Simulation summary

Within r2SCAN+rVV10, La10MgTi7O30 [P3] is found to have a calculated E_gap of 2.7 eV.
TaRbO3 [Pm-3m] was studied in HSE06, where its calculated E_gap equals 3.5 eV.
CaSr4O5 [I4/m] was studied in DD-RSH-CAM with spin-orbit coupling, where its calculated E_gap equals 6.5 eV.
Within vdW-DF3-opt2, Ta2Te [P4/nmm] is found to have a calculated E_gap of 0.0 eV.
Within G0W0 with spin-orbit coupling, Sn2ZnMgAs4 [I-4] is found to have a calculated E_gap of 0.9 eV.
Within r2SCAN, HfRhBi [F-43m] is found to have a calculated E_gap of 0.6 eV.
perovskite ZrBaS3 was studied in HSE06, where its calculated E_gap equals 1.8 eV. In experiments on it, the band gap is 1.81 eV (distorted perovskite, ceramic, 300 K, photoluminescence).
Within r2SCAN+rVV10, SnCu2Te3 [Imm2] is found to have a calculated E_gap of 0.0 eV.
Within HSE06, MnSi35C36 [P3m1] is found to have a calculated E_gap of 0.0 eV.
Zn2SiS4 [I-42m] was studied in DD-RSH-CAM with spin-orbit coupling, where its calculated E_gap equals 4.9 eV.
Within HSE06, InCd2AgS4 [Cm] is found to have a calculated E_gap of 1.2 eV.
Within r2SCAN+rVV10, CrInO3 [R3c] is found to have a calculated E_gap of 1.9 eV.
Nb6SrTlKCl18 [R3] was studied in HSE06, where its calculated E_gap equals 1.6 eV.
Within HSE06+D3, In2ZnGeN4 [I-42m] is found to have a calculated E_gap of 1.7 eV.
InPm2Te [Cmcm] was studied in r2SCAN+rVV10 (remark: 4f levels left out), where its calculated E_gap equals 0.0 eV.
Within r2SCAN+rVV10, ZnK2Br3Cl [P21/m] is found to have a calculated E_gap of 4.4 eV.